Calculated properties

At the GGA-PBEsol level, Sr2TiZrO6 (P4/mmm) (at 1.5 GPa) shows a ΔV/V of -0.851 %.
At the CHGNet 0.3.0 (machine-learned potential) level, As₂BGa (R3m) (+2% (101̄0) biaxial strain, out-of-plane dimension fixed) (remark: without LO-TO splitting) shows a highest Γ-point phonon frequency of 462 cm-1.
At the GGA-PBEsol level, Ge₃V (Pm3̄n) shows a net magnetization of 0.38 μB/atom.
At the HSE06@PBE level, AlAsIn₂P₂ (P3m1) (0.5 GPa) shows a computed smallest valence-to-conduction band gap at the same k-point of 1.559 eV.
At the PET-MAD-S 1.6+D3(BJ) (machine-learned potential) level, SSeSn (P3̄m1) (under biaxial strain of +1.5% in the (0001) plane) shows an atomic volume of 24.8 Å3/atom.
At the r²SCAN level, F₆LiMg₂Na (Amm2) (2.5 GPa) shows a computed smallest valence-to-conduction band gap at the same k-point of 8.396 eV.
According to GGA-PBE, Hf₄Ni₄Si₇ (I4/mmm) has a formation energy per atom of -0.74 eV/atom.
Experiment gives Cu (Fm-3m) a shear modulus of 46 GPa (fcc), a Young's modulus of 117 GPa (fcc), a C11 of 170 GPa (fcc) and a C12 of 121 GPa (single crystal, 300 K). At the GGA-PBE level, face-centered cubic copper shows a near-Fermi-level density of states (DOS, window half-width ≈ 0.2 eV) of 0.304 states/eV per atom, a mean carrier speed at the Fermi energy of 10.89 10⁵ m/s, an arithmetic mean of the Voigt and Reuss shear moduli of 50.64 GPa, a Hill-averaged Young's modulus of 135.8 GPa, a single-crystal elastic constant C11 of 176.6 GPa and a single-crystal elastic constant C12 of 124.4 GPa.
At the GGA-PBEsol level, MoNbSi₄ (Cmmm) shows a computed band gap E_g of 0.00 eV.
At the LAK level, InLa₂ (P6₃/mmc) (constrained to the Gd₂In lattice) shows a near-Fermi-level density of states (DOS, window half-width ≈ 0.2 eV) of 1.018 states/eV per atom.
At the MACE-MPA-0 (machine-learned potential) level, wurtzite GeSi (P6₃mc) (+3.6% (0001) biaxial strain, out-of-plane dimension fixed) shows an energy difference ΔE with respect to the unstrained lattice of 30.30 meV/atom and a half-trace of the in-plane stress tensor (compression negative) of 5.612 GPa.
According to GGA-PBE, a sheet of WMo2S6 has a computed band gap E_g of 1.73 eV.
At the GGA-PBEsol level, Co₂NiPtSi₄ (Pm) (1.5 GPa) shows an atomic volume of 12.4 Å3/atom.
According to SevenNet-l3i5 (machine-learned potential), CrN₂Ta (P4/mmm) (under biaxial strain of +4.5% in the (001) plane) has an atomic volume of 10.6 Å3/atom.
According to PBEsol0, Ge3Si5 (Amm2) (+1.5% biaxial strain in the (001) plane) has a computed band gap E_g of 1.43 eV.
At the r²SCAN level, Ba₃Nb₂O₉Sn (P4/mmm) shows a formation energy per atom of -2.94 eV/atom.
At the GGA-PBEsol level, GaNi₂Sb (Pmn2₁) shows an atomic volume of 14.8 Å3/atom.
At the rev-vdW-DF2 level, K₂PSbSn₂ (P3m1) shows a bulk modulus K of 25 GPa.
At the GFN1-xTB (tight binding) level, Ga₅InN₆ (P31m) (under biaxial strain of +1% in the (101̄0) plane) shows an energy difference ΔE with respect to the unstrained lattice of 1.599 meV/atom and a half-trace of the in-plane stress tensor (compression negative) of 1.847 GPa.
At the LDA level, PdPtS₂Se₂ (P1̄) (-2% uniaxial strain parallel to [001]) (remark: doubtful: the gap is so narrow that the bands may be crossed or inverted) shows a computed smallest valence-to-conduction band gap at the same k-point of 0.565 eV.
According to PBEsol+U, NaCrO2 (C2/m) has a hole effective mass (harmonic mean over directions) of 2.237 m_0 and a largest single-site spin moment (m_max) of 2.932 μB.
At the PBE+U level, Fe₂Gd₈Hg₃Ho₄ (I4/mmm) shows an atomic volume of 27.6 Å3/atom.
In experiments on unstrained Fe0.333Co0.333Ni0.333 (alloy, Fm-3m), the saturation moment per atom is 1.702 μB (5 K, SQUID magnetometry). At the GGA-PBEsol level, CoFeNi (P3m1) (under biaxial strain of +1.5% in the (0001) plane) shows a net magnetization of 1.65 μB/atom.
According to PW91, cubic HfO2 (Fm-3m) (remark: doubtful: it includes the strain energy of another functional's geometry) has a total energy with respect to the P21/c structure of 83.54 meV/atom.